{"formula": "LiYRhBi", "sg": "No. 216", "xc": "PBEsol on HSE06 bands with spin–orbit coupling", "remark": "doubtful", "μn (directional avg., T = 300 K) [cm2/V·s]": 141.0}
{"formula": "4H-SiC", "sg": "P63mc", "xc": "PBEsol on HSE06 bands with spin–orbit coupling", "μn (directional avg., T = 300 K) [cm2/V·s]": 1254, "ab-plane electron mobility μe at room temperature [cm2/V·s]": 1181, "μe,∥c (300 K) [cm2/V·s]": 1402, "average in-plane electron mobility at room temperature (strain plane) [cm2/V·s]": 1291, "cross-plane electron mobility (normal to the strained plane, 300 K) [cm2/V·s]": 1181, "300 K hole mobility μp, avg. over crystal directions [cm2/V·s]": 127.6, "lab value": "electron mobility = 400 cm²/(V s) (4H, 1e+18 carriers per cm³, approximate value), electron mobility = 950 cm²/(V s) (4H, in the basal plane), electron mobility = 0.1 m²/(V s), or 1000 cm²/(V s) (4H, along c), hole mobility = 120 cm²/(V s) (4-layer polytype, 300 K, handbook's upper value for pure samples)"}